First-principles data

Crystal  Symmetry  Case  experiment  Functional  Average volume per atom [Å³ per atom]
Al2PN  R3m, No. 160  -  -  PET-OMAD-S (machine-learned potential)  14.9
hcp Mg  -  -  volume = 23.79 Å³/atom (diffraction)  DFT (r2SCAN)  22.6
ZrPtGe  F-43m, No. 216  uniaxially strained by -2% along [110]  unstrained ZrPtGe (Pnma): volume = 16.91 Å³/atom (295 K, diffraction)  PW91  19.9
antifluorite Na2S  Fm-3m  +1% biaxial strain in the (001) plane  unstrained Na2S (Fm-3m): volume = 23.39 Å³/atom (diffraction)  DFT (LDA)  22.3
w-BN  P63mc  +1% biaxial strain in the (10-10) plane  unstrained BN (F-43m): volume = 5.91 Å³/atom (diffraction)  PET-OMat-S (machine-learned potential)  6.1
TiAl  P-6m2, No. 187  3/3 superlattice  -  DFT (r2SCAN)  16.6
rock-salt NaCl  Fm-3m  at 8 GPa  NaCl (Fm-3m) at ambient pressure: volume = 22.42 Å³/atom (295 K, diffraction)  PET-MAD-S 1.6 (machine-learned potential)  18.2
MgCu2-type SrAl2  Fd-3m, No. 227  -  -  DFT (r2SCAN)  23.5
B2AsSb  R3m, No. 160  +4.5% equibiaxial strain in (11-20)  -  PET-MAD-S 1.6 (machine-learned potential)  17.1
ScAu2  I4/mmm, No. 139  -  -  DFT-PBEsol  17.8
LaCuSi  P63/mmc, No. 194  -  volume = 21.41 Å³/atom (diffraction)  DFT (LDA)  20.3
YAuGe  P63mc, No. 186  -  volume = 20.52 Å³/atom (diffraction)  DFT-PBE  21.2
zinc-blende ZnS  F-43m  -  volume = 19.09 Å³/atom (diffraction)  rSCAN  19.4
rhombohedral Al4C3  R-3m, No. 166  -  volume = 11.42 Å³/atom (diffraction)  PET-OMat-S+D3(BJ) (machine-learned potential)  11.4
B3N2As  I-4m2, No. 119  uniaxially strained by -3% along [100]  -  PET-MAD-S 1.6+D3(BJ) (machine-learned potential)  7.8
CdI2-type PdTe2  -  +2.4% equibiaxial strain in (0001)  unstrained PdTe2 (P-3m1): volume = 23.90 Å³/atom (113 K, diffraction)  DFT (r2SCAN)  25.6
AlB2-type TiB2  P6/mmm  -1.2% uniaxial strain along [1-100]  unstrained TiB2 (P6/mmm): volume = 8.59 Å³/atom (diffraction)  DFT (r2SCAN)  8.4
Y2C  R-3m  +3% uniaxial strain along [0001]  unstrained Y2C (R-3m): volume = 22.71 Å³/atom (diffraction)  DFT-PBE  23.6
cubic TaC  -  +1.6% equibiaxial strain in (001)  unstrained TaC (Fm-3m): volume = 11.04 Å³/atom (diffraction)  DFT-PBE  11.4
SrMg3O4  Pm-3m, No. 221  -  -  SevenNet-l3i5+D3(BJ) (machine-learned potential)  11.9
ordered WGe0.5Si1.5  P4mm, No. 99  -  -  DFT (r2SCAN)  13.8
TaP  I41md  -  -  DFT-PBEsol  15.5
SrZn5  P6/mmm  -  SrZn5 (Pnma): volume = 19.59 Å³/atom (diffraction)  WC  17.4
Hf2CN  R-3m, No. 166  -  -  PET-OMat-S (machine-learned potential)  12.1